Simulation summary

When a neutral Te-on-Bi antisite (site 1 of 2) in BiSbTe3 (Pmc21) (40-atom cell) is calculated with PBE+D3(BJ), the theoretical widest gap in the density of states around E_F is 0.298 eV and the theoretical highest occupied to lowest unoccupied eigenvalue gap is 0.000 eV.
We ran DFT-PBE on ilmenite SnZnO₃ and found that its theoretical widest gap in the density of states around E_F is 1.294 eV and its theoretical highest occupied to lowest unoccupied eigenvalue gap is 1.294 eV. When SnZnO3 (R-3) is measured, the band gap is 3.7 eV (powder, optical absorption).
We ran DFT (LDA) on a substitutional Au impurity at the Zn site (Au_Zn) in tetragonal ZnYNaN₂ (I4mm, No. 107) (substitution level 1/5) and found that its theoretical widest gap in the density of states around E_F is 0.747 eV and its theoretical highest occupied to lowest unoccupied eigenvalue gap is 0.000 eV.
When neutral H at an interstitial site (Hᵢ) in rhombohedral ZnGaInO₄ (R3m, No. 160) (calculated in a cell of 28 atoms) is calculated with WC, the theoretical widest gap in the density of states around E_F is 1.086 eV and the theoretical highest occupied to lowest unoccupied eigenvalue gap is 0.000 eV. In experiments on undoped ZnGaInO4 (phase not stated), the band gap is 3.4 eV.
When a neutral C antisite on the Si site (C_Si) (site 4 of 5) in trigonal SnSi₅C₆ (P3m1, No. 156) (calculated in a cell of 48 atoms) is calculated with HSE06@PBE, the theoretical widest gap in the density of states around E_F is 1.369 eV and the theoretical highest occupied to lowest unoccupied eigenvalue gap is 1.369 eV.
We ran HSE06+D3(BJ) on cubic SnK₄Te₄ (P4̄3m, No. 215) and found that its theoretical widest gap in the density of states around E_F is 1.624 eV and its theoretical highest occupied to lowest unoccupied eigenvalue gap is 1.624 eV.
We ran DFT-HSE06 on Mo2S2SeTe (P3m1) and found that its theoretical widest gap in the density of states around E_F is 0.863 eV and its theoretical highest occupied to lowest unoccupied eigenvalue gap is 0.863 eV.
When a neutral vacancy on the Hf sublattice (V_Hf) in monoclinic ordered Hf₀.₅Zr₀.₅O₂ (P2₁/m, No. 11) (calculated in a cell of 24 atoms) is calculated with PBE0@PBE, the theoretical widest gap in the density of states around E_F is 3.385 eV, the theoretical highest occupied to lowest unoccupied eigenvalue gap is 2.115 eV, the total spin magnetic moment of the cell is 4 Bohr magnetons and the highest spin moment of any atom is 0.412 Bohr magnetons.
We ran DFT-r2SCAN on a neutral vacancy on the Te sublattice (V_Te) (site 5 of 9) in a sheet of Bi₅SbTe₉ (calculated in a cell of 30 atoms) and found that its theoretical widest gap in the density of states around E_F is 0.814 eV and its theoretical highest occupied to lowest unoccupied eigenvalue gap is 0.814 eV.
When trigonal GeBiSb₃Se₇ (P3m1, No. 156) is calculated with r2SCAN+rVV10, the theoretical widest gap in the density of states around E_F is 0.321 eV and the theoretical highest occupied to lowest unoccupied eigenvalue gap is 0.321 eV.
We ran PBE0 on Cs2ZrBr3I3 (R3m) and found that its theoretical widest gap in the density of states around E_F is 3.728 eV and its theoretical highest occupied to lowest unoccupied eigenvalue gap is 3.728 eV.
When zinc blende Si₀.₅Ge₀.₅ (F4̄3m, No. 216) is calculated with HSE06@PBE, the theoretical widest gap in the density of states around E_F is 1.108 eV and the theoretical highest occupied to lowest unoccupied eigenvalue gap is 1.108 eV. Experiment gives Si0.5Ge0.5 (alloy, amorphous) an optical gap of 1.45 eV (film, hydrogenated a-Si,Ge:H, about 50 at.% Ge, glow discharge, Tauc plot).
When a substitutional Ga impurity at the Al site (Ga_Al) in chalcopyrite AlAgS₂ (I4̄2d, No. 122) (substitution level 1/8) is calculated with HSE06@PBE, the theoretical widest gap in the density of states around E_F is 3.019 eV and the theoretical highest occupied to lowest unoccupied eigenvalue gap is 3.019 eV. In the lab, AlAgS2 (I-42d) shows a band gap of 3.19 eV (the energy of the direct band-edge exciton, at 300 K, by thermoreflectance spectroscopy, on a single crystal).
We ran DFT-HSE06 on triclinic NbLi₄KO₅ (P1̄, No. 2) and found that its theoretical widest gap in the density of states around E_F is 5.631 eV and its theoretical highest occupied to lowest unoccupied eigenvalue gap is 5.631 eV.
When ScInAl2N4 (Pm) is calculated with optB88-vdW, the theoretical widest gap in the density of states around E_F is 2.349 eV and the theoretical highest occupied to lowest unoccupied eigenvalue gap is 2.349 eV.
We ran MS2 on a substitutional Sn impurity at the As site (Sn_As) (site 2 of 4) in orthorhombic Al₅GaAs₆ (Pmm2, No. 25) (substitution level 1/12) and found that its theoretical widest gap in the density of states around E_F is 0.699 eV and its theoretical highest occupied to lowest unoccupied eigenvalue gap is 0.000 eV.
We ran PBE0@PBE on a neutral vacancy on the O sublattice (V_O) (site 2 of 2) in tetragonal SnO₂ (I4/m, No. 87) (calculated in a cell of 36 atoms) (remark: doubtful) and found that its theoretical widest gap in the density of states around E_F is 2.239 eV. Experiment gives SnO2 (P42/mnm) a band gap of 3.5 eV (n-type electrode).
We ran PBE0 on β-Si3N4 (P63/m) and found that its theoretical widest gap in the density of states around E_F is 6.485 eV and its theoretical highest occupied to lowest unoccupied eigenvalue gap is 6.485 eV. When Si3N4 (amorphous) is measured, the band gap is 5.0 eV (stoichiometric).
We ran HSE06@PBE on a substitutional H impurity at the O site (H_O) in scheelite-type CaSeO₄ (substitution level 1/16) and found that its theoretical widest gap in the density of states around E_F is 2.171 eV, its theoretical highest occupied to lowest unoccupied eigenvalue gap is 2.171 eV, its total spin magnetic moment of the cell is 1 Bohr magnetons and its highest spin moment of any atom is 0.152 Bohr magnetons.
When trigonal Al₂InScO₆ (P3̄m1, No. 164) is calculated with DFT-HSE06, the theoretical widest gap in the density of states around E_F is 4.644 eV and the theoretical highest occupied to lowest unoccupied eigenvalue gap is 4.644 eV.
When a neutral Al vacancy in In2AlAs3 (P3m1) (24-atom cell) is calculated with DFT-r2SCAN, the theoretical widest gap in the density of states around E_F is 0.629 eV and the theoretical highest occupied to lowest unoccupied eigenvalue gap is 0.000 eV.
We ran B3LYP on TlInN2 (P3m1) and found that its theoretical widest gap in the density of states around E_F is 0.654 eV and its theoretical highest occupied to lowest unoccupied eigenvalue gap is 0.654 eV.
We ran DFT-PBE on a substitutional Bi impurity at the Te site (Bi_Te) (site 2 of 2) in monoclinic ordered PbS₀.₁₂₅Se₀.₃₇₅Te₀.₅ (C2/m, No. 12) (with 12.5% bismuth) and found that its theoretical widest gap in the density of states around E_F is 0.369 eV and its theoretical highest occupied to lowest unoccupied eigenvalue gap is 0.000 eV.
When monoclinic ordered AlSe₀.₇₅S₀.₂₅ (Cm, No. 8) is calculated with PBE0@PBE, the theoretical widest gap in the density of states around E_F is 2.605 eV and the theoretical highest occupied to lowest unoccupied eigenvalue gap is 2.605 eV.